Calculated properties

| Formula | Symmetry | experiment | Functional | Result |
|---|---|---|---|---|
| hexagonal tantalum heminitride | No. 162 | - | the Boltzmann equation for a metal (on r2SCAN's electron-phonon coupling, with PBEsol's spin-orbit correction) | electron mean free path λ at 300 K (r2SCAN, with any SOC correction) 5.4 nm; phonon-limited electrical resistivity at 300 K (r2SCAN, including any spin-orbit correction) 32.83 μΩ-cm; 300 K resistivity of 8-nm-wide square nanowires from r2SCAN, corrected for spin-orbit interaction where applicable 29.3 μΩ-cm; Drude transport lifetime τtr at T = 300 K 9.88 fs; resistivity along the most resistive direction divided by that along the least resistive (r²SCAN, any spin-orbit correction included) 2.26; phonon-limited resistivity at 300 K along the most conductive direction (r2SCAN, with any spin-orbit correction) 20.62 μΩ-cm |
| hafnium aluminum germanide Hf2AlGe3 | No. 38 | - | the Boltzmann equation for a metal (on r2SCAN's electron-phonon coupling, with PBEsol's spin-orbit correction) | electron mean free path λ at 300 K (r2SCAN, with any SOC correction) 12.8 nm; phonon-limited electrical resistivity at 300 K (r2SCAN, including any spin-orbit correction) 20.10 μΩ-cm; 300 K resistivity of 8-nm-wide square nanowires from r2SCAN, corrected for spin-orbit interaction where applicable 27.8 μΩ-cm; r2SCAN Drude scattering time τ of electrons at 300 K, including any SOC correction 17.5 fs; maximum-to-minimum directional resistivity ratio 2.84; lowest principal resistivity ρ_min at 300 K (phonon scattering only) 11.85 μΩ-cm |
| Ba-Mg-Pd compound BaMg5Pd2 | No. 71 | - | phonons alone in r2SCAN, at 300 K | electron mean free path λ at 300 K (r2SCAN, with any SOC correction) 10.5 nm; phonon-limited electrical resistivity at 300 K (r2SCAN, including any spin-orbit correction) 15.64 μΩ-cm |
| Re-Al compound ReAl | No. 129 | - | the Boltzmann equation for a metal (on r2SCAN's electron-phonon coupling, with PBEsol's spin-orbit correction) | electron mean free path λ at 300 K (r2SCAN, with any SOC correction) 12.3 nm; phonon-limited electrical resistivity at 300 K 42.18 μΩ-cm; 300 K resistivity of 8-nm-wide square nanowires from r2SCAN, corrected for spin-orbit interaction where applicable 90.4 μΩ-cm; r2SCAN Drude scattering time τ of electrons at 300 K, including any SOC correction 30.7 fs; resistivity along the most resistive direction divided by that along the least resistive (r²SCAN, any spin-orbit correction included) 1.11; phonon-limited resistivity at 300 K along the most conductive direction (r2SCAN, with any spin-orbit correction) 40.84 μΩ-cm |
| platinum telluride PtTe | No. 166 | - | the Boltzmann equation for a metal (on r2SCAN's electron-phonon coupling, with PBEsol's spin-orbit correction) | electron mean free path λ at 300 K (r2SCAN, with any SOC correction) 8.8 nm; phonon-limited electrical resistivity at 300 K (r2SCAN, including any spin-orbit correction) 15.39 μΩ-cm; 300 K resistivity of 8-nm-wide square nanowires from r2SCAN, corrected for spin-orbit interaction where applicable 24.9 μΩ-cm; r2SCAN Drude scattering time τ of electrons at 300 K, including any SOC correction 10.8 fs; maximum-to-minimum directional resistivity ratio 2.41; lowest principal resistivity ρ_min at 300 K (phonon scattering only) 12.39 μΩ-cm |
| NaCl-type scandium monosulphide | - | resistivity 20 μΩ cm (300 K) | phonons alone in r2SCAN, at 300 K | electron mean free path λ at 300 K (r2SCAN, with any SOC correction) 2.8 nm; phonon-limited electrical resistivity at 300 K 31.75 μΩ-cm |
| NaTl-type LiGa | - | - | phonons alone in r2SCAN, at 300 K | electron mean free path λ at 300 K (r2SCAN, with any SOC correction) 51.8 nm; phonon-limited electrical resistivity at 300 K (r2SCAN, including any spin-orbit correction) 37.64 μΩ-cm |
| Ta-Mo-Be compound TaMo2Be2 | No. 127 | - | the Boltzmann equation for a metal (on r2SCAN's electron-phonon coupling, with PBEsol's spin-orbit correction) | electron mean free path λ at 300 K (r2SCAN, with any SOC correction) 11.9 nm; phonon-limited electrical resistivity at 300 K 13.77 μΩ-cm; 300 K resistivity of 8-nm-wide square nanowires from r2SCAN, corrected for spin-orbit interaction where applicable 14.8 μΩ-cm; r2SCAN Drude scattering time τ of electrons at 300 K, including any SOC correction 21.6 fs; resistivity along the most resistive direction divided by that along the least resistive (r²SCAN, any spin-orbit correction included) 3.23; phonon-limited resistivity at 300 K along the most conductive direction (r2SCAN, with any spin-orbit correction) 7.44 μΩ-cm |
| Ba-In-Sn compound BaInSn | No. 194 | - | the Boltzmann equation for a metal (on r2SCAN's electron-phonon coupling, with PBEsol's spin-orbit correction) | electron mean free path λ at 300 K (r2SCAN, with any SOC correction) 10.0 nm; phonon-limited electrical resistivity at 300 K (r2SCAN, including any spin-orbit correction) 119.44 μΩ-cm; 300 K resistivity of 8-nm-wide square nanowires from r2SCAN, corrected for spin-orbit interaction where applicable 183.6 μΩ-cm; r2SCAN Drude scattering time τ of electrons at 300 K, including any SOC correction 16.0 fs; maximum-to-minimum directional resistivity ratio 1.01; lowest principal resistivity ρ_min at 300 K (phonon scattering only) 119.06 μΩ-cm |
| Sc5SeS4 | No. 166 | - | phonons alone in r2SCAN, at 300 K | electron mean free path λ at 300 K (r2SCAN, with any SOC correction) 2.4 nm; phonon-limited electrical resistivity at 300 K (r2SCAN, including any spin-orbit correction) 48.62 μΩ-cm |
| Sr-Mg-Al compound Sr2MgAl7 | No. 115 | - | phonons alone in r2SCAN, at 300 K | electron mean free path λ at 300 K (r2SCAN, with any SOC correction) 18.7 nm; phonon-limited electrical resistivity at 300 K 16.88 μΩ-cm |
| calcium niobium oxide CaNbO3 | No. 62 | - | phonons alone in r2SCAN, at 300 K | electron mean free path λ at 300 K (r2SCAN, with any SOC correction) 6.4 nm; phonon-limited electrical resistivity at 300 K 23.85 μΩ-cm |
| PdTeSe | No. 156 | - | the Boltzmann equation for a metal (on r2SCAN's electron-phonon coupling, with PBEsol's spin-orbit correction) | electron mean free path λ at 300 K (r2SCAN, with any SOC correction) 6.4 nm; phonon-limited electrical resistivity at 300 K (r2SCAN, including any spin-orbit correction) 27.76 μΩ-cm; 300 K resistivity of 8-nm-wide square nanowires from r2SCAN, corrected for spin-orbit interaction where applicable 45.2 μΩ-cm; r2SCAN Drude scattering time τ of electrons at 300 K, including any SOC correction 8.5 fs; maximum-to-minimum directional resistivity ratio 1.20; lowest principal resistivity ρ_min at 300 K (phonon scattering only) 26.21 μΩ-cm |
| tantalum niobium carbide TaNbC2 | No. 166 | - | the Boltzmann equation for a metal (on r2SCAN's electron-phonon coupling, with PBEsol's spin-orbit correction) | electron mean free path λ at 300 K (r2SCAN, with any SOC correction) 3.6 nm; phonon-limited electrical resistivity at 300 K (r2SCAN, including any spin-orbit correction) 23.18 μΩ-cm; 300 K resistivity of 8-nm-wide square nanowires from r2SCAN, corrected for spin-orbit interaction where applicable 31.6 μΩ-cm; r2SCAN Drude scattering time τ of electrons at 300 K, including any SOC correction 4.0 fs; resistivity along the most resistive direction divided by that along the least resistive (r²SCAN, any spin-orbit correction included) 1.14; phonon-limited resistivity at 300 K along the most conductive direction (r2SCAN, with any spin-orbit correction) 22.24 μΩ-cm |
| lanthanum nickel zinc germanide La2Ni4ZnGe3 | No. 115 | - | phonons alone in r2SCAN, at 300 K | electron mean free path λ at 300 K (r2SCAN, with any SOC correction) 3.8 nm; phonon-limited electrical resistivity at 300 K 45.65 μΩ-cm |
| Ba-Y-Cu compound BaYCu10 | No. 47 | - | phonons alone in r2SCAN, at 300 K | electron mean free path λ at 300 K (r2SCAN, with any SOC correction) 8.2 nm; phonon-limited electrical resistivity at 300 K (r2SCAN, including any spin-orbit correction) 17.79 μΩ-cm |
| magnesium zirconium nitride MgZr4N5 | No. 87 | - | phonons alone in r2SCAN, at 300 K | electron mean free path λ at 300 K (r2SCAN, with any SOC correction) 7.1 nm; phonon-limited electrical resistivity at 300 K 18.76 μΩ-cm |
| lanthanum zirconium nitride La5Zr3N8 | No. 166 | - | phonons alone in r2SCAN, at 300 K | electron mean free path λ at 300 K (r2SCAN, with any SOC correction) 4.8 nm; phonon-limited electrical resistivity at 300 K 38.35 μΩ-cm |
| lanthanum zinc germanide La3Zn4Ge4 | No. 71 | - | phonons alone in r2SCAN, at 300 K | electron mean free path λ at 300 K (r2SCAN, with any SOC correction) 4.2 nm; phonon-limited electrical resistivity at 300 K (r2SCAN, including any spin-orbit correction) 74.90 μΩ-cm |
| Hf-Zn compound HfZn | No. 221 | - | the Boltzmann equation for a metal (on r2SCAN's electron-phonon coupling, with PBEsol's spin-orbit correction) | electron mean free path λ at 300 K (r2SCAN, with any SOC correction) 16.4 nm; phonon-limited electrical resistivity at 300 K 27.11 μΩ-cm; 300 K resistivity of 8-nm-wide square nanowires from r2SCAN, corrected for spin-orbit interaction where applicable 76.8 μΩ-cm; r2SCAN Drude scattering time τ of electrons at 300 K, including any SOC correction 30.1 fs; resistivity along the most resistive direction divided by that along the least resistive (r²SCAN, any spin-orbit correction included) 1.00; phonon-limited resistivity at 300 K along the most conductive direction (r2SCAN, with any spin-orbit correction) 27.11 μΩ-cm |
| platinum iridium telluride PtIrTe3 | No. 166 | - | the Boltzmann equation for a metal (on r2SCAN's electron-phonon coupling, with PBEsol's spin-orbit correction) | electron mean free path λ at 300 K (r2SCAN, with any SOC correction) 4.7 nm; phonon-limited electrical resistivity at 300 K (r2SCAN, including any spin-orbit correction) 41.85 μΩ-cm; 300 K resistivity of 8-nm-wide square nanowires from r2SCAN, corrected for spin-orbit interaction where applicable 45.3 μΩ-cm; r2SCAN Drude scattering time τ of electrons at 300 K, including any SOC correction 7.8 fs; maximum-to-minimum directional resistivity ratio 4.14; lowest principal resistivity ρ_min at 300 K (phonon scattering only) 31.28 μΩ-cm |
| calcium gold silicide CaAu2Si2 | No. 139 | - | the Boltzmann equation for a metal (on r2SCAN's electron-phonon coupling, with PBEsol's spin-orbit correction) | electron mean free path λ at 300 K (r2SCAN, with any SOC correction) 10.8 nm; phonon-limited electrical resistivity at 300 K 14.65 μΩ-cm; 300 K resistivity of 8-nm-wide square nanowires from r2SCAN, corrected for spin-orbit interaction where applicable 27.9 μΩ-cm; r2SCAN Drude scattering time τ of electrons at 300 K, including any SOC correction 10.9 fs; resistivity along the most resistive direction divided by that along the least resistive (r²SCAN, any spin-orbit correction included) 1.48; phonon-limited resistivity at 300 K along the most conductive direction (r2SCAN, with any spin-orbit correction) 11.47 μΩ-cm |
| Th-Pt-Al compound ThPtAl6 | No. 123 | - | the Boltzmann equation for a metal (on r2SCAN's electron-phonon coupling, with PBEsol's spin-orbit correction) | electron mean free path λ at 300 K (r2SCAN, with any SOC correction) 11.0 nm; phonon-limited electrical resistivity at 300 K 25.41 μΩ-cm; 300 K resistivity of 8-nm-wide square nanowires from r2SCAN, corrected for spin-orbit interaction where applicable 49.5 μΩ-cm; r2SCAN Drude scattering time τ of electrons at 300 K, including any SOC correction 16.3 fs; resistivity along the most resistive direction divided by that along the least resistive (r²SCAN, any spin-orbit correction included) 1.37; phonon-limited resistivity at 300 K along the most conductive direction (r2SCAN, with any spin-orbit correction) 23.12 μΩ-cm |
| WC-type vanadium(III) nitride | No. 187 | VN (Fm-3m): resistivity 85 μΩ cm (295 K, handbook value) | phonons alone in r2SCAN, at 300 K | electron mean free path λ at 300 K (r2SCAN, with any SOC correction) 38.4 nm; phonon-limited electrical resistivity at 300 K 20.02 μΩ-cm |
| Ba-Hg compound BaHg | No. 221 | - | the Boltzmann equation for a metal (on r2SCAN's electron-phonon coupling, with PBEsol's spin-orbit correction) | electron mean free path λ at 300 K (r2SCAN, with any SOC correction) 6.3 nm; phonon-limited electrical resistivity at 300 K (r2SCAN, including any spin-orbit correction) 27.37 μΩ-cm; 300 K resistivity of 8-nm-wide square nanowires from r2SCAN, corrected for spin-orbit interaction where applicable 38.9 μΩ-cm; r2SCAN Drude scattering time τ of electrons at 300 K, including any SOC correction 8.7 fs; maximum-to-minimum directional resistivity ratio 1.00; lowest principal resistivity ρ_min at 300 K (phonon scattering only) 27.37 μΩ-cm |
| Sc6GeS5 | No. 12 | - | phonons alone in r2SCAN, at 300 K | electron mean free path λ at 300 K (r2SCAN, with any SOC correction) 5.3 nm; phonon-limited electrical resistivity at 300 K 24.76 μΩ-cm |
| Li-Pd-In compound LiPd2In4 | No. 123 | - | phonons alone in r2SCAN, at 300 K | electron mean free path λ at 300 K (r2SCAN, with any SOC correction) 14.6 nm; phonon-limited electrical resistivity at 300 K (r2SCAN, including any spin-orbit correction) 7.60 μΩ-cm |
| GeSiTe3 | P-31m | - | the Boltzmann equation for a metal (on r2SCAN's electron-phonon coupling, with PBEsol's spin-orbit correction) | electron mean free path λ at 300 K (r2SCAN, with any SOC correction) 5.1 nm; phonon-limited electrical resistivity at 300 K (r2SCAN, including any spin-orbit correction) 122.65 μΩ-cm; 300 K resistivity of 8-nm-wide square nanowires from r2SCAN, corrected for spin-orbit interaction where applicable 147.4 μΩ-cm; r2SCAN Drude scattering time τ of electrons at 300 K, including any SOC correction 7.4 fs; maximum-to-minimum directional resistivity ratio 2.14; lowest principal resistivity ρ_min at 300 K (phonon scattering only) 100.87 μΩ-cm |
| Cu3BSe4 | No. 121 | - | phonons alone in r2SCAN, at 300 K | electron mean free path λ at 300 K (r2SCAN, with any SOC correction) 7.6 nm; phonon-limited electrical resistivity at 300 K (r2SCAN, including any spin-orbit correction) 32.47 μΩ-cm |
| Y-Ag-Bi compound Y5Ag2Bi | No. 140 | - | the Boltzmann equation for a metal (on r2SCAN's electron-phonon coupling, with PBEsol's spin-orbit correction) | electron mean free path λ at 300 K (r2SCAN, with any SOC correction) 2.3 nm; phonon-limited electrical resistivity at 300 K (r2SCAN, including any spin-orbit correction) 134.40 μΩ-cm; 300 K resistivity of 8-nm-wide square nanowires from r2SCAN, corrected for spin-orbit interaction where applicable 117.8 μΩ-cm; Drude transport lifetime τtr at T = 300 K 8.8 fs; resistivity along the most resistive direction divided by that along the least resistive (r²SCAN, any spin-orbit correction included) 1.66; phonon-limited resistivity at 300 K along the most conductive direction (r2SCAN, with any spin-orbit correction) 98.69 μΩ-cm |
| zirconium copper carbide Zr3CuC | No. 63 | - | phonons alone in r2SCAN, at 300 K | electron mean free path λ at 300 K (r2SCAN, with any SOC correction) 5.1 nm; phonon-limited electrical resistivity at 300 K (r2SCAN, including any spin-orbit correction) 43.23 μΩ-cm |
| kagome metal CsTi3Bi5 | - | - | the Boltzmann equation for a metal (on r2SCAN's electron-phonon coupling, with PBEsol's spin-orbit correction) | electron mean free path λ at 300 K (r2SCAN, with any SOC correction) 5.9 nm; phonon-limited electrical resistivity at 300 K 44.23 μΩ-cm; 300 K resistivity of 8-nm-wide square nanowires from r2SCAN, corrected for spin-orbit interaction where applicable 38.9 μΩ-cm; r2SCAN Drude scattering time τ of electrons at 300 K, including any SOC correction 9.4 fs; resistivity along the most resistive direction divided by that along the least resistive (r²SCAN, any spin-orbit correction included) 164.17; phonon-limited resistivity at 300 K along the most conductive direction (r2SCAN, with any spin-orbit correction) 29.58 μΩ-cm |